Computed values

[PBEsol] Ag2TaNbO6 (R3, #146), under biaxial strain of +4.5% in the (0001) plane, other dimensions fixed: mean nearest-neighbor separation = 2.050 Å, shortest Nb–neighbor distance in the first coordination shell = 1.911 Å, longest center-to-vertex distance in the Nb coordination polyhedron = 2.172 Å
[PBEsol] Ag2Li3F5 (I4/mmm, #139), under 1.5 GPa pressure: volumetric change = -2.029 %
[r2SCAN0] ordered Sc0.875Ga0.125N (C2/m, #12): computed smallest direct gap = 3.081 eV
[MACE-MPA-0 (machine-learned potential)] Ba2HgZnO4 (P2, #3): wavenumber of the lowest-lying optical phonon at the Brillouin zone centre (negative if imaginary) = 17.34 cm-1
[MACE-MPA-0 (machine-learned potential)] ordered Ge0.25Si0.75O2 (R3m, #160): V/N = 18 Å3/atom
[r2SCAN] bcc Fe (Im-3m), -2% biaxial strain in the (001) plane: DOS near EF (about ±0.2 eV) = 0.711 states/eV per atom, Fermi-surface average of vF = 4.413 10⁵ m/s, spin polarization around the Fermi energy = -66.19 %, maximum atom-resolved spin moment = 2.646 μB; vs experimental value: unstrained Fe (α, Im-3m): ordered moment = 2.175 μB (for Fe, 300 K, spin moment)
[PBEsol] NiCo3Si8 (R-3m, #166), under 7.5 GPa pressure: DOS near EF (about ±0.4 eV) = 0.258 states/eV per atom
[GW (G₀W₀@PBE)] NaCl-type SrS, under 3 GPa pressure: computed band-gap energy = 3.9 eV; vs experimental value: SrS (Fm-3m) at ambient pressure: band gap = 4.32 eV (an indirect gap, at an unstated temperature)
[LDA] Cs2PtCl3F3 (Fmm2, #42): computed smallest direct gap = 1.875 eV
[PBEsol] VTaSi2 (Pmmm, #47): formation energy per atom = -0.3 eV per atom
[LDA] ordered In0.5Sc0.5N (P-4m2, #115): direction-averaged optical dielectric constant = 6.841
[LDA] PbSnSSe (Pmm2, #25), -1.5% biaxial strain parallel to (001) (remark: without LO-TO splitting): maximum zone-center phonon frequency (no LO-TO splitting) = 151 cm-1
[PBE] Mn3ZnC (Pm-3m, #221), ferromagnetic (remark: doubtful: it includes the strain energy of another functional's geometry): formation energy per atom = 0.0 eV per atom
[PBE] B82 Ni2In, under 6 GPa pressure (remark: doubtful: the average over energy may be far from the value at the Fermi level itself, and can even change the other way): DOS near EF (about ±0.2 eV) = 0.628 states/eV per atom
[SevenNet-l3i5 (machine-learned potential)] Sc2TaNbO8 (C2, #5) (remark: without LO-TO splitting): maximum zone-center phonon frequency (no LO-TO splitting) = 784 cm-1
[rev-vdW-DF2] SbBP2 (P-3m1, #164): V/N = 18 Å3/atom